First-principles data

Compound, Symmetry, System, Functional, Remark, Result, experiment
C₁₀H₄Cl₂N₂S, P-1, at 6 GPa, HSE06+D3, -, computed band gap Eg 1.78 eV, -
Pt₄Mo, I4/m, -1.2% biaxial strain in the (001) plane, r²SCAN, -, unit-cell edge length a 6.168 Å; c-axis length 3.962 Å; ρ 19.31 g/cm^3; avg. NN distance rNN 2.734 Å; minimum first-shell coordination distance d_min of Mo 2.755 Å; distance from Mo to its farthest first-shell neighbor 2.765 Å, -
MnCaO₂, Pmmn, at 2 GPa, AM05, -, net magnetization 1.25 μB/atom, -
Cr2Rh3, I4/mmm, -, MS0, -, electronic density of states near the Fermi level (within about 0.2 eV) 0.829 states/eV per atom, -
BiIn₂Se, P4/mmm, -, HSE06, -, elastic stiffness c13 20.37 GPa; elastic stiffness c33 119.2 GPa; elastic stiffness c44 19.55 GPa; polycrystalline Poisson's ratio ν (Hill average) 0.285; aggregate compressional wave velocity VP 3.367 km s⁻¹; isotropic aggregate VS 1.845 km s⁻¹, -
AlIn₂PAs₂, P-3m1, -, HSE06, -, electronic density of states near the Fermi level (within about 0.2 eV) 0.348 states/eV per atom, -
chalcopyrite AlAgS₂, -, "+2% biaxial strain in the (100) plane, other dimensions held", PBEsol, -, computed Eg (direct) 1.657 eV, "unstrained AlAgS2 (I-42d): band gap 3.13 eV (single crystal, room-temperature gap)"
RuMoTa₄C₂N₄, Cm, +0.5% biaxial strain in the (001) plane, PBEsol, -, mean atomic volume 11.3 Å³/atom, -
Sc2ZrTiCo4, P4/mmm, +3.6% biaxial strain in the (100) plane, MACE-MPA-0 (machine-learned potential), -, "strain energy per atom 20.96 meV/atom; average in-plane normal stress (+ tensile, − compressive) 5.876 GPa", -
InHg₂AgSe₄, Fmm2, -, r²SCAN, -, unit-cell edge length a 8.730 Å; b-axis length 8.733 Å; c-axis length 12.12 Å; ρ 6.756 g/cm^3; avg. NN distance rNN 2.635 Å, -
Nb5Se4, I4/m, -, SevenNet-l3i5 (machine-learned potential), -, GH 30.20 GPa; E_Hill 81.69 GPa; elastic stiffness c11 114.5 GPa; elastic stiffness c12 93.59 GPa; elastic stiffness c13 70.73 GPa; elastic stiffness c33 130.8 GPa, -
IrCo₅, P4/mmm, -, r²SCAN+rVV10, doubtful: it includes the strain energy of another functional's geometry, E_form 0.03 eV/atom, -
CdGeTeO₆, P-31m, -, MACE-MPA-0 (machine-learned potential), -, GH 16.12 GPa; E_Hill 43.81 GPa; highest zone-center phonon frequency of the computed cell 646.4 cm⁻¹; E − E(P312 ordering) 177.2 meV/atom; polycrystalline Poisson's ratio ν (Hill average) 0.359, -
Mo₂NbSe₄Te₂, P-6m2, -0.8% uniaxial strain along [11-20], r²SCAN+D3(BJ), -, net magnetization 0.10 μB/atom, -
Ca2CdZnSe4, Pmm2, -, r²SCAN50, -, median optical transition energy 8.846 eV, -
delafossite CuLaO₂, -, -3% biaxial strain in the (11-20) plane, r²SCAN0, -, computed band gap Eg 4.55 eV, -
ZrAgSi2, P4/nmm, -, PET-OMat-S (machine-learned potential), -, elastic stiffness c44 73.73 GPa; polycrystalline Poisson's ratio ν (Hill average) 0.263; aggregate compressional wave velocity VP 5.739 km s⁻¹; isotropic aggregate VS 3.253 km s⁻¹; Debye temperature derived from elastic moduli 418.0 K, -
hexagonal perovskite NiBaO₃, -, +1% biaxial strain in the (11-20) plane, HSE06, -, unit-cell edge length a 5.678 Å; c-axis length 4.826 Å; ρ 6.062 g/cm^3; avg. NN distance rNN 2.054 Å; minimum first-shell coordination distance d_min of Ni 1.863 Å; distance from Ni to its farthest first-shell neighbor 1.864 Å, "unstrained NiBaO3 (2H-NiBaO3 type, P63/mmc): a = 5.629, c = 4.811 Å"
ZnPt₃Sc₄, P4/mmm, -0.8% biaxial strain in the (001) plane, r²SCAN, -, lattice strain Δd/d0 of the (001) planes 0.719 %, -
Cu₃Mo₄, Fmmm, -, PBEsol, -, bulk modulus 228 GPa, -
Al₂Ga₂N₃Sb, Cm, -, r²SCAN+rVV10, -, E_form -0.51 eV/atom, -
TaNbO5, Pm, -, PBEsol, doubtful, electron band mass 0.54 mₑ, -
C₂H₇N₃S₂, P-1, -, HSE06+D3, -, ρ 1.644 g/cm^3; avg. NN distance rNN 1.187 Å; unit-cell edge length a 4.589 Å; b-axis length 6.955 Å; c-axis length 8.893 Å; average S-site bond length (first coordination sphere) 1.686 Å, -
NaKRbP, P6₃mc, -, HSE06, -, computed band gap Eg 0.88 eV, -
Ta2HfS2Se4, P3m1, at 4 GPa, r²SCAN+rVV10, -, electronic density of states near the Fermi level (within about 0.2 eV) 0.544 states/eV per atom, -
SeO₂, P2₁2₁2₁, -, HSE06+BSE, -, lowest direct exciton binding energy 1.092 eV; lowest dipole-allowed exciton energy 3.869 eV; n(589 nm) with excitonic effects 2.177, SeO2 (P42/mbc): refractive index 1.76 (at 589 nm)
Zn₂BeSeTe₂, P3m1, -, r²SCAN, -, elastic stiffness c13 30.35 GPa; elastic stiffness c33 118.3 GPa; elastic stiffness c44 27.39 GPa; polycrystalline Poisson's ratio ν (Hill average) 0.268; aggregate compressional wave velocity VP 4.306 km s⁻¹; isotropic aggregate VS 2.424 km s⁻¹, -
ZnGeP₂, Aem2, -, r²SCAN, -, threshold energy for strong absorption (10 per micrometer) 2.177 eV; spectral reflectance at 589 nm 36.11 %; n(589 nm) 3.967; optical constant k at λ = 589 nm 0.407; n(193 nm) 1.748; optical constant k at λ = 193 nm 2.641, "ZnGeP2 (chalcopyrite, I-42d): refractive index 3.09"
Fe4IrPdGe2, P-4m2, -, PBEsol, -, electronic density of states near the Fermi level (within about 0.2 eV) 0.622 states/eV per atom; DOS spin polarization near EF -46.00 %; maximum atom-resolved spin moment 2.705 Bohr magnetons, -
RuMn₅, P-62m, -, r²SCAN, -, ρ 9.462 g/cm^3; avg. NN distance rNN 2.470 Å; unit-cell edge length a 4.356 Å; c-axis length 4.013 Å; average of the 12 shortest interatomic distances from the Ru site 2.510 Å, -
GaCsBr₆, P1, -, PBEsol, -, mean atomic volume 39.0 Å³/atom, -
CrMn₂GeS₆, R3, "+4.5% uniaxial strain along [0001], other dimensions held", PBEsol+DMFT, -, computed band gap Eg 0.00 eV, -